DFT results

zinc-blende GaN | MACE-MPA-0+D3(BJ) (machine-learned potential) | volume: 11 Å³ per atom [measured: GaN (P63mc): volume = 11.52 Å³/atom (diffraction)]
ordered Ga0.5Al0.5Sb0.25As0.75 (space group R3m, no. 160) | DFT-PBE | volume: 25 Å³ per atom
ordered LuIn0.5Ga0.5O3 (space group P-6m2, no. 187) | MACE-MPA-0 (machine-learned potential) | volume: 13 Å³ per atom
MoTaN2 (space group Imm2, no. 44) | MACE-MPA-0 (machine-learned potential) | volume: 10 Å³ per atom
YScB2O6 (space group R-3), +1% biaxial strain in the (0001) plane | DFT-r2SCAN | volume: 11 Å³ per atom
ordered CdS0.5Se0.5 (space group P4/mmm, no. 123), -1% (001) biaxial strain | DFT-PBEsol | volume: 21 Å³ per atom
ordered In0.5Ga0.5N (space group P3m1, no. 156), under 6 GPa pressure | GFN1-xTB (tight binding) | volume: 14 Å³ per atom
NiCoSi4 (space group P4/mmm, no. 123) | DFT (LDA) | volume: 12 Å³ per atom
ordered In0.2Ga0.8Sb (space group Imm2, no. 44) | SevenNet-l3i5 (machine-learned potential) | volume: 31 Å³ per atom
VNb3Ti2N6 (space group Cm, no. 8), -1% (001) biaxial strain | DFT-PBE | volume: 10 Å³ per atom
Ga3NSb2 (space group P3m1) | PET-OMAD-S (machine-learned potential) | volume: 22 Å³ per atom
Te2MoO9 (space group P-3m1, no. 164), under 9 GPa pressure | PET-OMAD-S (machine-learned potential) | volume: 14 Å³ per atom